Calculated properties

Na2ZnCuF6 [Amm2] by DFT-PBEsol => DOS within ~0.4 eV of E$_{F}$ 0.229 states/eV per atom, spin polarization near the Fermi level -91.54 %, largest single-site spin moment (m$_{max}$) 0.724 μ_B
LaAlGeO5 [C2/c, no. 15] by DFT-HSE06 => heat of formation -2.85 eV/atom
Y$_{3}$Sc$_{2}$AlPN$_{5}$ [P1, #1], near pair by DFT-r2SCAN => calculated electronic gap between occupied and empty levels 0.000 eV
ilmenite-type ZnSnO3 [R-3], (10-11) surface, 17.5 Å film by vdW-DF-C09 => calculated energy gap 1.35 eV [lab value: bulk ZnSnO3 (R-3): optical gap = 3.7 eV (at an unstated temperature, by optical absorption)]
MgScS2 [R-3m], (11-20) surface, 5.4 Å film by DFT-HSE06 => calculated energy gap 0.00 eV
Ba$_{2}$Ag$_{4}$Bi$_{3}$Sb [C222, #21], Ge incorporated on the Bi sublattice (GeBi) (5-fold site), 1 in every 9 substituted by PET-OMat-S (machine-learned potential) => ΔE$_{sub}$ 0.13 eV
CsB$_{3}$H$_{3}$ [Fm$\bar{3}$m, #225], neutral B monovacancy (VB), 28-atom supercell by DFT-r2SCAN => mean outward relaxation of the nearest neighbours around the defect -1.400 angstrom, greatest distance moved by any host atom 1.803 angstrom
Y4AsSe3 [Pm-3m], Gd substituting for Y (next to 2 As and 4 Se), 1 in 16 by DFT-HSE06 => DOS within ~0.4 eV of E$_{F}$ 0.395 states/eV per atom, spin polarization near the Fermi level 1.80 %, net spin magnetization integrated over the cell 7.444 μ_B, largest single-site spin moment (m$_{max}$) 7.137 μ_B
CaCo$_{2}$SiGe [I4mm, #107] by DFT-PBEsol => heat of formation -0.60 eV/atom
Ta$_{2}$W$_{2}$Mo (10$\bar{1}$1) surface [R$\bar{3}$m, #166], 11.3 Å thick layer by r²SCAN+SOC => surface energy σ 3.72 J/m²
Ag$_{3}$Cu (100) surface [P4/nmm, #129], 4.3 Å thick layer by r²SCAN+SOC (remark: doubtful: it includes the strain energy of another functional's geometry) => surface energy σ 1.20 J/m²
CdSnO$_{3}$ [R3c, #161], neutral F at an interstitial site (F$_\text{i}$), 40-atom supercell by DFT-PBEsol (remark: doubtful) => calculated largest energy gap near the Fermi level 0.596 eV [lab value: undoped CdSnO3 (Pnma): band gap = 3.0 eV (powder)]
Ca$_{2}$Ir$_{2}$Al [Immm, #71] by DFT-r2SCAN => average volume per atom 20.5 Å³ per atom
YGaF6 [Fm-3m], neutral Ga vacancy, 32-atom cell by DFT-r2SCAN => net spin magnetization integrated over the cell 3 μ_B, largest single-site spin moment (m$_{max}$) 0.495 μ_B
FrLi$_{2}$As (010) surface [Pmmn, #59], 17.6 Å thick layer by HISS => VBM depth below vacuum 3.00 eV
TmMn2Ge2 [I4/mmm] by DFT-HSE06 => DOS within ~0.2 eV of E$_{F}$ 0.353 states/eV per atom, spin polarization near the Fermi level -31.41 %, largest single-site spin moment (m$_{max}$) 3.589 μ_B [lab value: ordered moment = 6.63 μB (polycrystal, for Tm, 2 K, neutron powder diffraction)]
Ge15Si [Cm], neutral Si vacancy, 64-atom cell by DFT-r2SCAN => mean outward relaxation of the nearest neighbours around the defect -0.345 angstrom, greatest distance moved by any host atom 0.496 angstrom
Ca6TaO8 [I4/mmm], P substituting for O (6-fold site), 1 in 16 by DFT-HSE06 => DOS within ~0.4 eV of E$_{F}$ 0.237 states/eV per atom
theta-TaN [P-6m2], Zn substituting for Ta, 1 in 18 by DFT-r2SCAN => ΔE$_{sub}$ 4.37 eV
Ba$_{2}$GaSe [Cmcm, #63] by vdW-DF-C09 => DOS within ~0.2 eV of E$_{F}$ 0.644 states/eV per atom
Mn$_{3}$Fe$_{4}$ (001) surface [I4/mmm, #139], 9.8 Å thick layer by r²SCAN+rVV10 => magnetic moment per atom 2.63 μ_B/atom
Hf$_{3}$Pd$_{4}$Bi$_{2}$Sb$_{2}$ [Fmm2, #42], neutral interstitial Hf (Hf$_\text{i}$), relative to the pure elements, supercell of 33 atoms by DFT-PBEsol => defect formation energy 0.58 eV
AlTaNbW$_{5}$ [Pm, #6] by AM05 => DOS within ~0.4 eV of E$_{F}$ 0.647 states/eV per atom
Sc3ZnGa3Ge2 [P-62m], (10-10) surface, 11.8 Å film by DFT (LDA) => DOS within ~0.2 eV of E$_{F}$ 0.442 states/eV per atom
Na$_{4}$GaI$_{5}$ (100) surface [C2/m, #12], 13.1 Å thick layer by DFT-HSE06 => calculated energy gap 3.58 eV
BaZnGa [P6$_{3}$/mmc, #194], neutral antisite Zn on the Ga sublattice (ZnGa), 24-atom supercell by HSE12s => DOS within ~0.4 eV of E$_{F}$ 0.713 states/eV per atom
La$_{2}$Pd$_{2}$AlGa$_{3}$Ge$_{2}$ [C2, #5] by DFT-PBEsol (remark: doubtful: it relaxed to a cell whose proportions differ from the given one's by over 8%) => heat of formation -0.75 eV/atom
double perovskite MgLa$_{2}$GeO$_{6}$, Cd incorporated on the La sublattice (CdLa), 1 in every 6 substituted by rev-vdW-DF2 (remark: doubtful) => net spin magnetization integrated over the cell 0.354 μ_B, largest single-site spin moment (m$_{max}$) 0.028 μ_B
beta-Y$_{2}$Si$_{2}$O$_{7}$, Pt incorporated on the Si sublattice (PtSi), 1 in every 6 substituted by r²SCAN-L (remark: doubtful: it includes the strain energy of another functional's geometry) => ΔE$_{sub}$ 10.17 eV
KLaO$_{2}$ [P6$_{3}$/mmc, #194], Ca incorporated on the K sublattice (CaK), 1 in every 8 substituted by DFT-PBEsol => ΔE$_{sub}$ 0.31 eV
ZrCuSiAs-type LaZnAsO [P4/nmm], Cu substituting for Zn, 1 in 8 by DFT-r2SCAN => ΔE$_{sub}$ 0.60 eV
RhPdAgIn [F-43m], Li substituting for Pd, 1 in 8 by DFT-r2SCAN => cell parameter a 6.384 angstrom, mean dopant–neighbour distance over the 8 closest atoms 2.751 angstrom, relative change in volume per atom -0.116 %